formula & symmetry & case & method & remark & ω$_{max}$(Γ) [cm^-1] & measured \\
\hline
AgNiTi$_{2}$ & No. 99 & - & PBEsol & without LO-TO splitting & 309 & - \\
rhombohedral perovskite NbKO$_{3}$ & - & (11$\bar{2}$0) biaxial strain, ε = +1% & PBEsol & without LO-TO splitting & 578 & unstrained NbKO3 (R3m): highest zone-centre phonon = 600 cm⁻¹ (A1(TO) frequency) \\
SnSi$_{6}$C & No. 6 & (100) biaxial strain, ε = -2.25% & r2SCAN & without LO-TO splitting & 754 & - \\
In$_{5}$C$_{3}$N & No. 186 & - & PBEsol & without LO-TO splitting & 566 & - \\
Na3InI2Cl4 & P-1 & +1% biaxial strain in the (001) plane & r2SCAN & without LO-TO splitting & 225 & - \\
Ga$_{6}$Zr$_{2}$Sc & No. 191 & - & PET-OMat-S (machine-learned potential) & doubtful: it relaxed to a cell whose proportions differ from the given one's by over 8%; without LO-TO splitting & 274 & - \\
Bi$_{2}$ZrCa & No. 166 & - & PBEsol & without LO-TO splitting & 183 & - \\
ScLuIn$_{6}$O$_{2}$ & No. 225 & - & MACE-MPA-0 (machine-learned potential) & without LO-TO splitting & 1356 & - \\
CaLaIrCu & P3m1 & - & HSE06 & without LO-TO splitting & 197 & - \\
GaAl2BAs4 & Amm2 & - & GFN1-xTB (tight binding) & without LO-TO splitting & 479 & - \\
Ga4AlAsP4 & R3m & - & PBEsol & without LO-TO splitting & 445 & - \\
Al$_{5}$N$_{2}$PAs$_{2}$ & No. 160 & under an applied pressure of 2 GPa & PBEsol & without LO-TO splitting & 692 & - \\
YCsS$_{2}$ & No. 194 & - & r2SCAN & without LO-TO splitting & 310 & - \\
Ni$_{2}$TiHfGe$_{4}$ & No. 99 & under an applied pressure of 10 GPa & PBEsol & without LO-TO splitting & 302 & - \\
chalcopyrite CdGeAs$_{2}$ & No. 122 & strained +2.4% in shear between [001] and [110] & PBEsol & without LO-TO splitting & 262 & CdGeAs2 (I-42d): highest zone-centre phonon = 274 cm⁻¹ (at room temperature, by Raman scattering, on a slice of an ingot) \\
tetragonal Ru$_{2}$Ge$_{3}$ & - & (001) biaxial strain, ε = +1.5% & PET-OMat-S (machine-learned potential) & without LO-TO splitting & 300 & - \\